First-principles data

crystal	space group	experiment	method	remark	computed band gap [eV]
PbC2O4	No. 2	-	r2SCAN+rVV10	-	3.1
AlCd2AgSe4	No. 31	-	HSE06+D3	-	2.0
CuSbTe	No. 62	-	HSE06 hybrid DFT	-	0.3
AuGdTe2	No. 156	-	r2SCAN+rVV10	-	0.7
Ga2Ag13	No. 2	-	r2SCAN meta-GGA	-	0.0
hexacelsian (Al2BaSi2O8)	No. 147	-	HSE06 hybrid DFT	-	6.8
HfMn8Ca8Si7O32	No. 8	-	HSE06 hybrid DFT	-	4.0
ordered Mg0.5Zn0.5S	No. 115	-	DD-RSH-CAM with spin-orbit coupling	-	4.7
TaInO3	No. 148	-	HSE06 hybrid DFT	-	1.3
ZnY2S4	No. 227	-	r2SCANh	-	1.7
PbDy2Te	No. 141	-	HSE06 hybrid DFT	4f levels left out	0.0
NbTi8La8Sb7O48	No. 149	-	HSE06 hybrid DFT	-	4.8
YBO2Se	No. 36	band gap 3.45 eV (optical)	HSE06 hybrid DFT	-	3.3
SnCa2Br6	No. 166	-	HSE06 hybrid DFT	-	3.0
Rh2CdO4	No. 227	-	HSE06 hybrid DFT	-	2.8
C6O2F4	P21/c	-	an optimally tuned hybrid	-	4.6